Computed values

orthorhombic Al2In2PAsSb2 (Fmm2), uniaxial [100] strain of +1% by PET-OMat-S (machine-learned potential) → wavenumber of the lowest-lying optical phonon at the Brillouin zone centre (negative if imaginary) 59.22 cm-1
LiHfRhPb (F-43m) by GGA-PBEsol → static relative permittivity 29.9
tetragonal Y2Sc2Sn2N (I4/mmm) by BEEF-vdW → formation energy -1.08 eV atom⁻¹
wurtzite CdO (P63mc) by HSE → calculated band-gap energy 1.05 eV [expt.: CdO (Fm-3m): band gap 0.8 eV]
tetragonal strontium indium sulfide (I422) by GGA-PBEsol → hole effective mass mh* harmonically averaged over directions 0.850 mₑ, isotropic shear modulus μ (Hill approximation) 19.46 GPa, Hill-averaged Young's modulus 49.23 GPa, elastic stiffness constant C11 55.54 GPa, elastic stiffness constant C12 19.71 GPa
tetragonal Ag2ZnSiTe4 (I-4) by PET-OMat-S (machine-learned potential) → bulk modulus B0 41 GPa
tetragonal silver aluminium telluride (I-42d), uniaxial [110] strain of +1.6% by HSE → calculated band-gap energy 2.03 eV [expt.: unstrained AgAlTe2 (I-42d): band gap 2.3 eV]
tetragonal Y3Au2Ge (P4/mmm) by GGA-PBEsol → bulk resistivity at room temperature 61.9 micro-ohm cm
monoclinic Ga4Al3N5AsP (Cm) by HSE → D(E) averaged from about 0.4 eV below to about 0.4 eV above EF 0.038 states/eV per atom
monoclinic FeGe3Se2Te2 (Cm) by HSE (remark: not the ground state; doubtful: it relaxed to a cell whose proportions differ from the given one's by over 8%) → formation energy -0.16 eV atom⁻¹
rhombohedral In2Ga2Al3P7 (R3m) by GFN1-xTB (tight binding) → V/N 23.0 Å3/atom
tetragonal NbPd2Al (P4/mmm) by MS-B86bl → D(E) averaged from about 0.2 eV below to about 0.2 eV above EF 0.591 states/eV per atom, mean carrier speed at the Fermi energy 4.771 10⁵ m/s
tetragonal Ir2Cu (I4/mmm) by PET-OMAD-S (machine-learned potential) (remark: without LO-TO splitting) → highest phonon wavenumber at q = 0 (without LO–TO splitting) 225 cm-1
trigonal Ta2WSnS8 (P3m1), in the Ta2WSnSe8 lattice by r2SCAN+rVV10 → calculated band-gap energy 0.00 eV
trigonal SnGe6Si (P3m1) by r2SCAN-L → formation energy 0.06 eV atom⁻¹
Sn3S3Se2Te (R3) by r2SCAN+D3(BJ) → formation energy -0.43 eV atom⁻¹